Computed values

Zr5GeSb3 in P63/mcm / r2SCAN / cell volume per atom 21.2 Å^3/atom
Ga2SiS in I-42d / HSE06 / cell volume per atom 21.7 Å^3/atom
LaTiN2 in #129 / r2SCAN / cell volume per atom 14.4 Å^3/atom
Ni6ZnSn in Fm-3m / r2SCAN / cell volume per atom 11.9 Å^3/atom
Ag2GeTe2Se in #44 / r2SCAN+rVV10 / cell volume per atom 28.8 Å^3/atom
Sc5Re2C7 in #65 / r2SCAN / cell volume per atom 12.2 Å^3/atom
CaMo2O4 in #119 / r2SCANh / cell volume per atom 11.9 Å^3/atom
ordered GaSb0.125P0.875 in #216 / r2SCAN / cell volume per atom 21.3 Å^3/atom
SrZnBr4 in #88 / r2SCAN / cell volume per atom 30.2 Å^3/atom
GaSb / HSEsol / cell volume per atom 28.1 Å^3/atom
CuS2Br6 in #2 / rev-vdW-DF2 / cell volume per atom 27.1 Å^3/atom
AsTe in #225 / r2SCAN / cell volume per atom 25.7 Å^3/atom
monoclinic Gd2MoO6 / r2SCAN+U+rVV10 / cell volume per atom 13.0 Å^3/atom
K4BeAs2 in #166 / HSE06+D3 / cell volume per atom 31.9 Å^3/atom; vs measured: volume 34.33 Å³/atom (diffraction)
BaTeS3 in #62 / HSE06 / cell volume per atom 29.2 Å^3/atom
chalcopyrite AgInSe2 / HSE06 / cell volume per atom 28.3 Å^3/atom; vs measured: volume 27.27 Å³/atom (diffraction)
La4CoSn in #216 / r2SCAN / cell volume per atom 29.6 Å^3/atom
Na8Cd in #139 / r2SCAN+rVV10 / cell volume per atom 33.4 Å^3/atom
Zr6AgIn in Fm-3m / r2SCAN / cell volume per atom 21.8 Å^3/atom
MgGa2PbAs4 in #121 / r2SCAN+rVV10 / cell volume per atom 25.5 Å^3/atom
wurtzite AlAs in P63mc / HSE06+D3 / cell volume per atom 22.1 Å^3/atom; vs measured: AlAs (F-43m): volume 22.67 Å³/atom (diffraction)
BaTa4O6 in P4/mmm / r2SCANh / cell volume per atom 12.9 Å^3/atom
Li3HoSb2 in P-3m1 / optB86b-vdW / cell volume per atom 20.7 Å^3/atom
tetragonal Sr2NiWO6 / r2SCAN / cell volume per atom 12.2 Å^3/atom; vs measured: volume 12.22 Å³/atom (diffraction)
Cu2ZnSiSe2S2 in #5 / HSE06 / cell volume per atom 19.9 Å^3/atom
CaPtIn in #62 / r2SCAN / cell volume per atom 22.4 Å^3/atom; vs measured: volume 22.16 Å³/atom (diffraction)
Mg2PdIn in #216 / r2SCAN / cell volume per atom 18.2 Å^3/atom
A15 Zr3Au in #223 / r2SCAN / cell volume per atom 20.9 Å^3/atom; vs measured: volume 20.64 Å³/atom (diffraction)
Ca3Pd2Ga2 in #57 / r2SCAN / cell volume per atom 22.5 Å^3/atom
Cu7S4 in Pnma / r2SCAN / cell volume per atom 15.2 Å^3/atom; vs measured: volume 15.48 Å³/atom (diffraction)
Mg3ReN4 in #31 / r2SCAN / cell volume per atom 12.9 Å^3/atom
Hg2Tl7 in #12 / r2SCAN / cell volume per atom 29.2 Å^3/atom